DFT results

| crystal | symmetry | system | functional | remark | result | measured |
|---|---|---|---|---|---|---|
| ordered Ta<sub>0.5</sub>Nb<sub>0.5</sub>Co<sub>3</sub> | P4/mmm | Cu atom occupying a Co lattice site (next to 8 Co and 4 Ta), doped with 16.7% copper | revPBE | doubtful: the average over energy may be far from the value at the Fermi level itself, and can even change the other way | near-Fermi-level density of states (DOS, window half-width ≈ 0.4 eV) 0.756 states/eV per atom | - |
| Cu1 Sn4 | Ccce | (110) surface, film thickness 8.3 Å | r²SCAN+SOC | doubtful: it includes the strain energy of another functional's geometry | surface energy per unit area 0.39 J/m^2 | - |
| In2TeSe | P63mc | Sn substituting for In (next to 1 In and 3 Se), 1 in 16 | r²SCAN+D3(BJ) | - | length of lattice vector a 4.193 angstrom; c-axis length 17.45 angstrom; mean distance between the dopant and its 4 nearest neighbours 2.784 angstrom; change in average atomic volume 0.481 % | - |
| ordered ZnSe<sub>0.2</sub>Te<sub>0.8</sub> | Imm2 | (100) surface, film thickness 4.2 Å | PBE+D3 | - | ionisation energy 5.36 eV | - |
| Cs2PtF6 | Fm-3m | O substituting for F, 16.7% O | WC | - | total magnetic moment per cell 1 μB; largest atomic spin magnetic moment 0.518 μB | - |
| In4Ga2Al2Sb3As5 | Cm | - | PET-OMAD-S (machine-learned potential) | - | average volume per atom 27.7 Å³/atom | - |
| t-zirconium(IV) oxide | - | (100) surface, film thickness 5.4 Å | RPBE | - | ionisation energy 4.68 eV | - |
| In3PAsSb | P3m1 | (11-20) surface, 4.4 Å film | PBE+D3 | - | electron affinity 3.46 eV | - |
| ordered Sb<sub>2</sub>S<sub>0.5</sub>SeTe<sub>1.5</sub> | Cm | nanosheet, number of layers: 2 | PBE+D3 | - | energy of cleavage 0.37 J/m^2 | - |
| orthorhombic germanium(II) selenide | - | nanosheet, number of layers: 3 | vdW-DF-cx | - | ionisation energy 4.61 eV | GeSe (orthorhombic (GeS-type, Pnma)): ionisation energy = 5.47 eV (photoemission) |
| ordered SnS<sub>1.4</sub>Se<sub>0.6</sub> | Cm | nanosheet, 1-layer slab | PBE+D3(BJ) | doubtful | CBM effective mass 0.36 mₑ | - |
| As1 Fe2 Ga1 | P2<sub>1</sub> | - | LDA | - | formation energy -0.25 eV per atom | - |
| hcp zinc metal | - | neutral O in an interstitial position, 36-atom supercell | PBE | - | near-Fermi-level density of states (DOS, window half-width ≈ 0.4 eV) 0.212 states/eV per atom | - |
| In4GaSb5 | Imm2 | (100) surface, 6.8 Å film | PBEsol | - | surface energy per unit area 0.49 J/m^2 | - |
| As1 Ce1 S1 | P4/nmm | (100) surface, film thickness 5.9 Å | r2SCAN | - | near-Fermi-level density of states (DOS, window half-width ≈ 0.2 eV) 0.935 states/eV per atom; spin polarization near the Fermi level 69.93 %; largest atomic spin magnetic moment 0.665 μB | - |
| magnesium silicon diphosphide (MgSiP<sub>2</sub>) | Pna2<sub>1</sub> | (010) surface, film thickness 4.0 Å | PBEsol | - | electron affinity 4.30 eV | - |